DFT results

[DFT (r2SCAN)] BaSi₆N₈ [#44]: E_form = -1.3 eV atom⁻¹
[DFT (r2SCAN)] Er₉Ni₁₈Al₂₇N [#187], spin-restricted: volume = 15 Å³/atom
[DFT (r2SCAN)] CaAg₁₀Al₂ [#12]: volume = 18 Å³/atom
[DFT (r2SCAN)] RhAsSe [#198], neutral Se vacancy defect (VSe), Se-rich conditions: defect formation energy = 3.6 eV
[r2SCAN+rVV10] BN [#187]: volume = 9 Å³/atom [experiment: BN (F-43m): volume = 5.91 Å³/atom (diffraction)]
[r2SCAN+rVV10] LiZnAsO₄ [#82]: D_calc = 3.99 g cm⁻³, decomposition energy ΔE_d (compound minus competing phases) = 32 meV per atom, atomisation energy per atom = 4.30 eV atom⁻¹
[DFT (r2SCAN)] AgCuCdSiS₄ [#7], (110) surface plane (remark: may be polar): specific surface energy = 0.3 J/m^2
[r2SCAN, averaged at 300 K, over all directions] Hf(CN₂)₂ [#60]: direction-averaged hole mass = 1.27 m0
[DFT (r2SCAN)] Zr₄TaC₄ [#87]: D_calc = 7.81 g cm⁻³, decomposition energy ΔE_d (compound minus competing phases) = 73 meV per atom, atomisation energy per atom = 7.66 eV atom⁻¹, D(E_F) = 0.44 per eV per atom
[DFT (r2SCAN)] Ti₁₅IrSi₁₆ [#8]: incompressibility = 158 GPa
[DFT (r2SCAN)] Mn₆Fe₇ [#166], (101̄1) surface plane: specific surface energy = 2.1 J/m^2
[DFT (r2SCAN)] Ba3Nb4O12 [P4/mmm]: incompressibility = 193 GPa
[r2SCAN+rVV10, against HSE06's band edges] SiSeS [#14], Ni at the Si position (NiSi): donor transition level below the conduction band minimum = 2.94 eV, acceptor CTL w.r.t. VBM = 1.32 eV, depth of the deepest CTL from the closest band edge = 1.32 eV
[HSE06+D3] Li₂SnTeO₆ [#34]: volume = 11 Å³/atom [experiment: volume = 10.89 Å³/atom (diffraction)]
[DFT (r2SCAN)] ScFeSi [#62], (201) surface plane: electron work function = 3.9 eV
[DFT (r2SCAN)] Nd₃Mg₄Ga₄ [#71], (100) surface plane (remark: on (100), next to Nd): r2SCAN final-state (FS) energy of H₂ split into neighbouring adsorbates = -2.01 eV
[DFT (r2SCAN)] Au₉Si₂O₈(NO₃) [#1], (100) surface plane: specific surface energy = 0.4 J/m^2
[DFT (r2SCAN)] Zr₂CdIn [#65]: net magnetization = 0.0 μB per atom
[r2SCAN with the RPA's correction] BaPt [#194]: RPA-corrected average energy of a set of vacancies = 1.57 eV
[r2SCAN+rVV10] Ag2HgSiSe4 [Pc]: volume = 25 Å³/atom
[DFT (r2SCAN)] Ba₂SrWO₆ [#12]: Debye-averaged speed of sound = 2.61 km s⁻¹, maximum speed of sound in any direction = 5.56 km s⁻¹, minimum sound velocity over all directions = 1.57 km s⁻¹, polycrystalline acoustic impedance = 33.3 MRayl, Cahill minimum thermal conductivity κ_min at 300 K = 0.78 W/m·K
[r2SCAN+rVV10] ordered Sc₂Te₂.₅Se₀.₅ [#12]: incompressibility = 42 GPa
[DFT (r2SCAN)] Ca₂Pt₂Ge [#15], (111̄) surface plane: electron work function = 3.1 eV
[DFT (r2SCAN)] InGa₂AlO₆ [#15]: electronic dielectric permittivity ε_el (r2SCAN meta-GGA) = 3.64
[the study of doping limits (r2SCAN, against HSE06's band edges)] MgZnSi2As4 [I-4]: n-type doping limit (E_CBM − E_F) = 0.34 eV, p-type dopability limit above the valence band edge = 0.18 eV, larger of the n-type and p-type doping limits = 0.34 eV
[hybrid DFT (HSE06)] LaNb(PO₄)₂(SO₄) [#9]: calculated bandgap energy = 4.1 eV
[r2SCAN+rVV10] GdMgIn [P-62m] (remark: the magnetic order is undecided): net magnetization = 0.0 μB per atom
[DFT (r2SCAN)] Nb₄SiC₃ MAX phase: shear modulus G = 135 GPa, Young's modulus of elasticity = 345 GPa
[DFT (r2SCAN)] α-Mg₂V₂O₇: shear modulus G = 57 GPa, Young's modulus of elasticity = 143 GPa
[hybrid DFT (HSE06)] Ca₇CdSn₁₆O₄₀ [#42]: bandgap calculated with spin–orbit coupling (SOC) = 2.99 eV, D_calc = 5.38 g cm⁻³, decomposition energy ΔE_d (compound minus competing phases) = 79 meV per atom
[DFT (PBEsol)] Zr₅GaSn₃ [#193]: shear modulus G = 78 GPa, Young's modulus of elasticity = 192 GPa
[DFT (r2SCAN)] FeGaAl [#47]: shear modulus G = 72 GPa, Young's modulus of elasticity = 177 GPa